Calculated properties

In experiments on ZnAl2O4 (Fd-3m), the highest zone-centre phonon is 758 cm⁻¹ (single crystal, Raman). At the PBE level, ZnAl2O4 spinel (space group Fd-3m) (remark: without LO-TO splitting) shows a highest optical phonon frequency at Γ of 737 cm^-1.

Measurements on TiSr2O4 (I4/mmm) find a highest zone-centre phonon of 578 cm⁻¹ (powder, Raman). According to RPBE, Ruddlesden-Popper TiSr2O4 (space group I4/mmm, tetragonal) (remark: without LO-TO splitting) has a highest optical phonon frequency at Γ of 521 cm^-1.

At the r²SCAN0 level, Nb3KO8 (space group Cmcm, orthorhombic) (remark: without LO-TO splitting) shows a highest optical phonon frequency at Γ of 1042 cm^-1.

At the PBE level, cubic EuF2 (remark: without LO-TO splitting) shows a highest optical phonon frequency at Γ of 266 cm^-1.

According to AM05, rock-salt TiN (space group Fm-3m) (remark: without LO-TO splitting) has a highest optical phonon frequency at Γ of 537 cm^-1.

In experiments on CuS (P63/mmc), the highest zone-centre phonon is 475 cm⁻¹ (film, Raman spectroscopy). According to rVV10, covellite CuS (remark: without LO-TO splitting) has a highest optical phonon frequency at Γ of 414 cm^-1.

In the lab, Cs2NaFeCl6 (Fm-3m) shows a highest zone-centre phonon of 299.7 cm⁻¹ (single crystal, 110 K, polarised Raman scattering). At the vdW-DF2 level, double perovskite Cs2NaFeCl6 (space group Fm-3m) (remark: without LO-TO splitting) shows a highest optical phonon frequency at Γ of 261 cm^-1.

In experiments on AlSb (F-43m), the highest zone-centre phonon is 319 cm⁻¹ (infrared reststrahlen reflectivity). According to vdW-DF-cx, AlSb (remark: without LO-TO splitting) has a highest optical phonon frequency at Γ of 311 cm^-1.

When WSe2 (P63/mmc) is measured, the highest zone-centre phonon is 310 cm⁻¹ (resonant Raman scattering). At the optB88-vdW level, 2H-WSe2 (remark: without LO-TO splitting) shows a highest optical phonon frequency at Γ of 295 cm^-1.

According to LDA, CdCl2 (space group R-3m, rhombohedral) (remark: without LO-TO splitting) has a highest optical phonon frequency at Γ of 233 cm^-1.

As measured, AlN (F-43m) has a highest zone-centre phonon of 646 cm⁻¹ (film, infrared spectroscopic ellipsometry). According to revTPSS, AlN (remark: without LO-TO splitting) has a highest optical phonon frequency at Γ of 715 cm^-1.

In the lab, CuBr (F-43m) shows a highest zone-centre phonon of 138 cm⁻¹ (single crystal, 80 K, Raman). At the r²SCAN+D3 level, gamma-CuBr (space group F-43m, cubic) (remark: without LO-TO splitting) shows a highest optical phonon frequency at Γ of 141 cm^-1.

Experiment gives CoSb3 (Im-3) a highest zone-centre phonon of 275 cm⁻¹ (infrared reflectivity). At the PET-OMat, harmonic, on a structure that the potential relaxed and DFT didn't level, CoSb3 skutterudite (remark: without LO-TO splitting) shows a highest optical phonon frequency at Γ of 255 cm^-1.

In the lab, SnS2 (P-3m1) shows a highest zone-centre phonon of 339 cm⁻¹ (single crystal, room-temperature far-infrared reflectivity). According to PBE, 2H-SnS2 (space group P-3m1, trigonal) (remark: without LO-TO splitting) has a highest optical phonon frequency at Γ of 335 cm^-1.

When CsBr (Pm-3m) is measured, the highest zone-centre phonon is 76.39 cm⁻¹ (measured phonon dispersion). At the PBE+D3 level, CsCl-type CsBr (space group Pm-3m) (remark: without LO-TO splitting) shows a highest optical phonon frequency at Γ of 67 cm^-1.

According to LDA, matlockite-type BiOI (remark: without LO-TO splitting) has a highest optical phonon frequency at Γ of 440 cm^-1.

Experiment gives ZrS3 (P21/m) a highest zone-centre phonon of 530 cm⁻¹ (ZrSe3 type, Ag mode, S-S pair stretch, Raman). At the r²SCAN+rVV10 level, ZrS3 (space group P2_1/m, monoclinic) (remark: without LO-TO splitting) shows a highest optical phonon frequency at Γ of 537 cm^-1.

According to AM05, 1T-VSe2 (remark: it relaxed far from the starting structure; without LO-TO splitting) has a highest optical phonon frequency at Γ of 371 cm^-1.

At the PBE+D3 level, Pb2KCl5 (space group P2_1/c, monoclinic) (remark: it relaxed far from the starting structure; without LO-TO splitting) shows a highest optical phonon frequency at Γ of 213 cm^-1.

In the lab, TbPO4 (I41/amd) shows a highest zone-centre phonon of 1049 cm⁻¹ (zircon, single crystal, 298 K, highest Raman-active mode, B1g internal; 11 of 12 expected Raman modes observed, polarized Raman). At the r²SCAN0 level, TbPO4 (space group I41/amd) (remark: without LO-TO splitting) shows a highest optical phonon frequency at Γ of 1097 cm^-1.

As measured, Mn2ZnO4 (I41/amd) has a highest zone-centre phonon of 679 cm⁻¹ (tetragonal spinel, ceramic, 300 K, micro-Raman scattering). According to PBE, hetaerolite (Mn2ZnO4) (remark: without LO-TO splitting) has a highest optical phonon frequency at Γ of 637 cm^-1.

At the r2SCAN level, tetragonal BiOBr (remark: without LO-TO splitting) shows a highest optical phonon frequency at Γ of 476 cm^-1.

As measured, Al5Y3O12 (Ia-3d) has a highest zone-centre phonon of 857 cm⁻¹ (garnet, powder, 300 K, Raman spectroscopy). At the LAK level, Al5Y3O12 garnet (remark: without LO-TO splitting) shows a highest optical phonon frequency at Γ of 866 cm^-1.

When WSrO4 (I41/a) is measured, the highest zone-centre phonon is 921 cm⁻¹ (room-temperature Raman scattering). According to PET-OMat, harmonic, on a structure that the potential relaxed and DFT didn't, scheelite WSrO4 (remark: without LO-TO splitting) has a highest optical phonon frequency at Γ of 861 cm^-1.

Experiment gives K2SO4 (Pnma) a highest zone-centre phonon of 1146 cm⁻¹ (powder, Raman). According to revPBE+D3, K2SO4 (space group Pnma, orthorhombic) (remark: without LO-TO splitting) has a highest optical phonon frequency at Γ of 1118 cm^-1.

At the HSE06+D3 level, AlTi2C MAX phase (space group P6_3/mmc, hexagonal) (remark: without LO-TO splitting) shows a highest optical phonon frequency at Γ of 698 cm^-1.

Experimentally, CdF2 (Fm-3m) has a highest zone-centre phonon of 315 cm⁻¹ (300 K, Raman scattering). According to r²SCANh, fluorite CdF2 (space group Fm-3m) (remark: without LO-TO splitting) has a highest optical phonon frequency at Γ of 316 cm^-1.

Experimentally, ZnS (F-43m) has a highest zone-centre phonon of 278 cm⁻¹ (at 16 K, by Raman scattering). According to HSEsol, zinc-blende ZnS (remark: without LO-TO splitting) has a highest optical phonon frequency at Γ of 284 cm^-1.

At the revTPSS level, pyrochlore Zr2Nd2O7 (remark: without LO-TO splitting) shows a highest optical phonon frequency at Γ of 739 cm^-1.

According to r²SCAN+rVV10, chalcopyrite GaAgTe2 (remark: without LO-TO splitting) has a highest optical phonon frequency at Γ of 205 cm^-1.

When CeO2 (Fm-3m) is measured, the highest zone-centre phonon is 465 cm⁻¹ (fluorite). According to PBEsol, harmonic, on the crystal relaxed again in that, ceria (CeO2) (remark: without LO-TO splitting) has a highest optical phonon frequency at Γ of 434 cm^-1.

In experiments on SbSeI (Pnma), the highest zone-centre phonon is 206 cm⁻¹ (film, Raman scattering). According to HSE06+D3, SbSeI (space group Pnma, orthorhombic) (remark: without LO-TO splitting) has a highest optical phonon frequency at Γ of 224 cm^-1.